We ran DFT-PBE on the (010) facet of sinoite (Si2N2O) (5.5 Å film) and found that its computed Eg (direct) is 2.712 eV.
We ran PBE0@PBE on the (010) facet of ordered Hf0.5Zr0.5O2 (space group Pmmn, #59) (3.5 Å film) and found that its computed Eg (direct) is 6.310 eV.
Experiment gives bulk Al2O3 (hR10, R-3c) a band gap of 8.7 eV (ceramic, >99% purity). We ran MS2 on the (100) facet of θ-Al2O3 (space group C2/m, #12) (17.4 Å film) and found that its computed Eg (direct) is 5.068 eV.
Experiment gives bulk GeO2 (rutile, P42/mnm) a band gap of 4.68 eV. We ran DFT-PBEsol on the (110) surface of rutile GeO2 (space group P42/mnm) (15.9 Å film) and found that its computed Eg (direct) is 1.022 eV.
We ran DFT-PBEsol on GaSc2N3 (space group Immm, #71) and found that its computed Eg (direct) is 1.641 eV.
When the (100) surface of Cd3SSeTe (space group Imm2) (6.6 Å film) is calculated with PBE0@PBE, the computed Eg (direct) is 2.644 eV.
We ran DFT-PBE on the (11-20) facet of AlInPAs (space group P3m1, #156) (4.1 Å film) and found that its computed Eg (direct) is 2.071 eV.
We ran HSE06@PBE on the (100) facet of wurtzite-derived ZnSiN2 (7.9 Å film) and found that its computed Eg (direct) is 3.442 eV.
When a sheet of TiHf2S6 (space group C2/m, #12) (1 layer) is calculated with DFT-HSE06, the computed Eg (direct) is 1.501 eV.
Measurements on GeBi2Te4 (R-3m) find a band gap of 0.18 eV. When GeBi2Te4 (space group R3m, #160) is calculated with DFT-HSE06 (remark: doubtful: the step to a band edge, which was taken from another method's bands, may not hold here), the computed Eg (direct) is 0.429 eV.
We ran PBE+D3(BJ) on a sheet of Sn2S3Se (space group Pm) (3 layers) and found that its computed Eg (direct) is 0.936 eV.
When bulk Ga0.5In0.5As (alloy, F-43m) is measured, the band gap is 0.81 eV. We ran DFT-HSE06 on the (11-20) surface of CuPt-ordered InGaAs2 (space group R3m) (4.2 Å film) and found that its computed Eg (direct) is 2.441 eV.
We ran HSE06@PBE on the (010) facet of CaC2-II (4.1 Å film) and found that its computed Eg (direct) is 4.992 eV.
Experimentally, BP (F-43m) has a smallest direct gap of 4.25 eV (film, photo- and electroreflectance). When a sheet of BP (space group P63/mmc, #194) (4 layers) is calculated with DFT-HSE06, the computed Eg (direct) is 0.600 eV.
When BiSbSeTe2 (space group R3m, #160) is calculated with PBE0@PBE, the computed Eg (direct) is 0.353 eV.
We ran WC on the (11-20) facet of Mg3STe2 (space group P-3m1, #164) (10.0 Å film) and found that its computed Eg (direct) is 0.442 eV.
We ran HSE06@PBE on the (100) facet of Rb2S3 (space group Cmc21, #36) (11.0 Å film) and found that its computed Eg (direct) is 2.492 eV.
Experiment gives bulk HfO2 (monoclinic, P21/c) a smallest direct gap of 5.61 eV (powder, 300 K, diffuse reflectance). We ran PBE0@PBE on the (100) facet of ferroelectric orthorhombic HfO2 (7.9 Å film) and found that its computed Eg (direct) is 6.618 eV.
We ran GLLB-SC on ordered MoS1.5Se0.5 (space group Pmn21, #31) and found that its computed Eg (direct) is 1.660 eV.
When the (11-20) surface of ZnGePAs (space group R3m) (7.8 Å film) is calculated with DFT (LDA), the computed Eg (direct) is 0.652 eV.
In experiments on bulk SiC (cubic, F-43m), the smallest direct gap is 6.0 eV (300 K). We ran GLLB-SC on the (10-10) facet of 4H-SiC (space group P63mc, #186) (10.7 Å film, hydrogen-capped) and found that its computed Eg (direct) is 4.138 eV.
We ran HSE06@PBE on Al2SeS (space group P63mc) and found that its computed Eg (direct) is 3.087 eV.
When ordered Sn0.5Ge0.5O2 (space group P21/c, #14) is calculated with HSE06@PBE, the computed Eg (direct) is 2.579 eV.
We ran LAK on Si3H (space group P-3m1, #164) and found that its computed Eg (direct) is 2.030 eV.
Measurements on CdI2 (P63mc) find a smallest direct gap of 3.8 eV (at an unstated temperature, by optical reflectivity, on a single crystal). We ran r2SCAN+rVV10 on a sheet of 4H-CdI2 (3 layers) and found that its computed Eg (direct) is 2.844 eV.
We ran DFT-PBE on the (100) surface of MgZnF4 (space group Cmmm) (13.4 Å film) and found that its computed Eg (direct) is 4.449 eV.
When the (001) facet of scheelite WCaO4 (5.8 Å film) is calculated with DFT-PBEsol, the computed Eg (direct) is 4.129 eV.
When Mg2SnSiN4 (space group I-4) is calculated with DFT-PBEsol, the computed Eg (direct) is 2.412 eV.
When K3Cl2Br (space group Immm, #71) is calculated with PBE0@PBE, the computed Eg (direct) is 6.559 eV.
When AlIn2P2Sb (space group Imm2, #44) is calculated with DFT-PBE, the computed Eg (direct) is 0.356 eV.
We ran PBE+D3(BJ) on a sheet of Ga2Te2ClI (space group P2/m, #10) (2 layers) and found that its computed Eg (direct) is 1.669 eV.
When the (11-20) facet of AgNaClBr (space group R3m, #160) (8.3 Å film) is calculated with DFT (LDA), the computed Eg (direct) is 2.264 eV.